Calculations on NiIr in P4/mmm, tetragonal (on the lattice of CoNi) with LDA yield a net magnetization of 0.0 Bohr magnetons per atom.
With LDA, we obtain for rock-salt erbium monoantimonide a DOS within ~0.2 eV of EF of 8.393 states/eV per atom, a mean Fermi speed of 0.428 10⁵ m/s, a spin polarization around the Fermi energy of -94.46 % and a maximum site-projected spin moment of 2.520 μ_B. Experimentally, it has an ordered moment of 7 μB (for Er).
Calculations on Mg2VO4 in Fd-3m (spins ferromagnetic) with PBEsol+U yield a net magnetization of 0.1 Bohr magnetons per atom.
With PBE, we obtain for lead zirconium oxide in Amm2, orthorhombic (+3% biaxial strain in the (100) plane) a volume per atom of 16 Å3/atom. In the lab, unstrained PbZrO3 (Amm2) shows a volume of 14.36 Å³/atom (diffraction).
Calculations on alpha-trisilicon tetranitride in P31c, trigonal (+1% biaxial strain in the (0001) plane, other dimensions held) with PBEsol yield a theoretical bandgap energy of 4.4 eV. When unstrained Si3N4 (P31c) is measured, the optical gap is 5.6 eV (powder, diffuse reflectance edge).
Calculations on WTi in Cmmm, orthorhombic with r2SCAN (remark: without LO-TO splitting) yield a highest Γ-point phonon frequency of 240 cm-1.
With LAK, we obtain for Mo2W2Nb3 in Fmm2, orthorhombic (+2.25% biaxial strain in the (001) plane) a theoretical bandgap energy of 0.0 eV.
With PBE, we obtain for BaAl2TiO6 in P4/mmm (on the lattice of BaAl2HfO6) a hole eff. mass (directional harmonic avg.) of 1.780 m0.
With GLLB-SC, we obtain for Ga5InN6 in Cm, monoclinic (+2% biaxial strain in the (001) plane) a theoretical bandgap energy of 1.9 eV.
Calculations on PtTaSi in F-43m, cubic with WC yield a volume per atom of 18 Å3/atom.
Calculations on PdCoSi2 in P21, monoclinic with PBEsol yield a theoretical bandgap energy of 0.0 eV.
With optB88-vdW, we obtain for NiIr11 in P-6m2, hexagonal (+2.4% uniaxial strain along [1-100], other dimensions held) a DOS within ~0.4 eV of EF of 1.379 states/eV per atom.
Calculations on Au2GdSb2 in P21/m, monoclinic with PBE+U yield a volume per atom of 25 Å3/atom.
Calculations on CaIn2Si2 in P4mm (+2% biaxial strain in the (001) plane) with PBEsol yield a strain component in the direction normal to (001) of -1.239 %.
Calculations on PbSi7C8 in P3m1, trigonal (at 10 GPa) with PET-OMat-S (machine-learned potential) yield a lowest ω_opt(Γ) (< 0 if imaginary) of 56.39 cm-1.
With PBE+D3(BJ), we obtain for ZrSnO4 in P-3m1 (-1.5% biaxial strain in the (0001) plane) a volume per atom of 14 Å3/atom.